Task: estimate the DFT (PBE) result for the (110) surface of VTaC2 (space group P4/mmm) (4.3 Å film).
Answer: work function φ 3.57 eV

Task: estimate the DFT (PBEsol) result for the (100) surface plane of ordered FeSe0.5Te0.5 (space group No. 59) (7.8 Å film).
Answer: average nearest-neighbor distance 2.391 Å, vertical distance between the film's topmost and bottommost nuclei 8.084 Å and separation of the closest pair of atoms 2.319 Å

Task: estimate the MEAM (force field) result for MnFeNi (space group No. 156).
Answer: polycrystalline shear modulus in the Voigt-Reuss-Hill approximation 55.25 GPa, Young's modulus (Voigt–Reuss–Hill average) 149.1 GPa, elastic modulus C11 262.0 GPa, elastic modulus C12 126.6 GPa, elastic modulus C13 109.4 GPa and elastic modulus C33 263.9 GPa
Experiment gives MnFeNi (alloy, Fm-3m) a shear modulus of 76.1 GPa (293 K).

Q: What does optB88-vdW give for O_{N} (next to 2 Nb and 4 Ta) in ordered Ta0.5Nb0.5N (space group No. 25) (25% O) (remark: doubtful)?
A: The density of states within about 0.4 eV of the Fermi energy is 0.319 states/eV per atom.

Task: estimate the DFT (PBEsol) result for the (11-20) surface of Ca2P (space group R-3m) (6.2 Å film) (remark: doubtful: it includes the strain energy of another functional's geometry).
Answer: specific surface energy 0.72 J m-2

Task: estimate the DFT-LDA result for SiSn (space group F-43m).
Answer: average volume per atom 26.6 Å^3/atom

Task: estimate the PBE+D3(BJ) result for N substituting for O (site 3 of 3) in SiO2 (space group Ima2) (6.25% N).
Answer: cell spin magnetic moment 1 Bohr magnetons and highest spin moment of any atom 0.287 Bohr magnetons

Q: What does SCAN give for a two-dimensional (2D) nanosheet of hafnium ditelluride (HfTe2) (space group No. 164) (4 layers)?
A: The work function φ is 4.85 eV.

Q: What does DFT (PBEsol) give for MnTi2O4 (space group Fd-3m)?
A: The ΔEf is -2.56 eV atom⁻¹.

Q: What does DFT (PBEsol) give for marcasite-type RuTe2 (space group Pnnm)?
A: The average volume per atom is 22.5 Å^3/atom.
As measured, it has a volume of 22.66 Å³/atom (diffraction).

Task: estimate the revPBE result for the (11-20) surface plane of CaAl2PbSi (space group No. 156) (6.5 Å film) (remark: doubtful: it includes the strain energy of another functional's geometry).
Answer: specific surface energy 0.54 J m-2

Task: estimate the WC result for the (010) surface plane of ordered W0.25Mo0.75 (space group No. 65) (11.1 Å film) (remark: doubtful).
Answer: density of states within about 0.2 eV of the Fermi energy 0.711 states/eV per atom

Task: estimate the HSE06@PBE result for Sb substituting for Si in Si2N2O (space group Cmc21) (1 in 12).
Answer: calculated width of the largest electronic gap close to EF 2.330 eV, calculated ε(lowest unoccupied) − ε(highest occupied) 1.478 eV, cell spin magnetic moment 1 Bohr magnetons and highest spin moment of any atom 0.191 Bohr magnetons

Task: estimate the GFN1-xTB (tight binding) result for InGa5P3SbAs2 (space group No. 6).
Answer: polycrystalline shear modulus in the Voigt-Reuss-Hill approximation 30.89 GPa, Young's modulus (Voigt–Reuss–Hill average) 80.05 GPa and frequency of the highest optical mode at Γ in the computed cell 338.1 1/cm

Q: What does DFT (r2SCAN) give for the (110) surface of Ba2YNbO6 (space group Fm-3m) (8.9 Å film)?
A: The IP is 5.50 eV.

Task: estimate the DFT (PBE) result for S_{Se}^0 in a sheet of Mo3Se2S4 (36-atom cell) (remark: doubtful).
Answer: IP 5.70 eV

Q: What does MACE-MPA-0+D3(BJ) (machine-learned potential) give for Ga_{Zn} in ordered Hg0.5Zn0.5S0.5Te0.5 (space group No. 25) (1 in 8)?
A: The substitution energy E_sub is 0.47 eV.

Q: What does DFT (PBEsol) give for Hf_{Ti} in BaTi2As2O (space group No. 123) (1 in 8)?
A: The density of states within about 0.4 eV of the Fermi energy is 0.585 states/eV per atom.

Q: What does DFT (PBEsol) give for MnP-type platinum monogermanide?
A: The a-axis length is 5.741 Å, the unit-cell parameter b is 3.696 Å, the lattice parameter c is 6.099 Å, the density ρ is 13.74 g/cm^3, the average nearest-neighbor distance is 2.488 Å and the average distance between Pt and its 10 nearest neighbours is 2.736 Å.
When it is measured, a = 5.719, b = 3.697, c = 6.084 Å (diffraction, on the paper's own axes).

Task: estimate the r²SCAN+rVV10 result for a two-dimensional (2D) nanosheet of molybdenum(VI) oxide (MoO3).
Answer: IP 8.87 eV

Q: What does DFT (PBEsol) give for the (010) surface plane of TiNbSi4 (space group No. 38) (3.5 Å film)?
A: The average nearest-neighbor distance is 2.462 Å, the vertical distance between the film's topmost and bottommost nuclei is 3.165 Å and the separation of the closest pair of atoms is 2.364 Å.

Q: What does DFT (PBE) give for the (001) surface plane of tin disulfide (SnS2) (space group No. 227) (10.4 Å film)?
A: The electron affinity is 4.89 eV.
Experiment gives SnS2 (2H polytype, hexagonal layered, P-3m1) an electron affinity of 4.16 eV (single crystal, (001) face, 300 K, IPES and XPS secondary electron cut-off).

Task: estimate the DFT (PBEsol) result for the (100) surface plane of InScO3 (space group No. 12) (17.2 Å film).
Answer: specific surface energy 0.99 J m-2

Task: estimate the DFT (r2SCAN) result for the (10-10) surface plane of hexagonal close-packed aluminum (7.4 Å film) (remark: doubtful).
Answer: density of states within about 0.2 eV of the Fermi energy 0.410 states/eV per atom

Q: What does PBE0@PBE give for the (11-20) surface plane of ordered Ga0.5Al0.5N (space group No. 156) (4.8 Å film)?
A: The calculated E_gap is 3.47 eV.

Task: estimate the DFT-LDA result for Sn2PbSi5 (space group No. 6).
Answer: ΔEf 0.20 eV atom⁻¹

Task: estimate the EAM (force field) result for AgAl (space group P2/m) (remark: doubtful: it relaxed to a cell whose proportions differ from the given one's by over 8%).
Answer: average volume per atom 16.7 Å^3/atom
Experiment gives AgAl (R-3m) a volume of 17.18 Å³/atom (diffraction).

Task: estimate the DFT (PBE) result for a neutral Nb vacancy (next to 2 C and 4 N) in TiNb4CN4 (space group C2/m) (30-atom cell, from the pure elements) (remark: doubtful: it includes the strain energy of another functional's geometry).
Answer: E_f 1.23 eV

Q: What does DFT (r2SCAN) give for ordered Na0.5Li0.5NbO3 (space group No. 15)?
A: The average distance between Li and its 4 nearest neighbours is 1.993 Å and the average distance between Na and its 4 nearest neighbours is 2.352 Å.

Task: estimate the PET-OMat-S+D3(BJ) (machine-learned potential) result for S_{i}^0 in molybdenum sulfide selenide (MoSeS) (space group No. 164) (36-atom cell, from the pure elements).
Answer: E_f 1.37 eV

Q: What does DFT (r2SCAN) give for the (110) surface plane of body-centered cubic vanadium (10.5 Å film)?
A: The density of states within about 0.2 eV of the Fermi energy is 1.537 states/eV per atom.

Q: What does DFT (PBEsol) give for Al substituting for In (site 2 of 3) in In6As5N (space group P31m) (1 in 18)?
A: The calculated ε(lowest unoccupied) − ε(highest occupied) is 0.000 eV.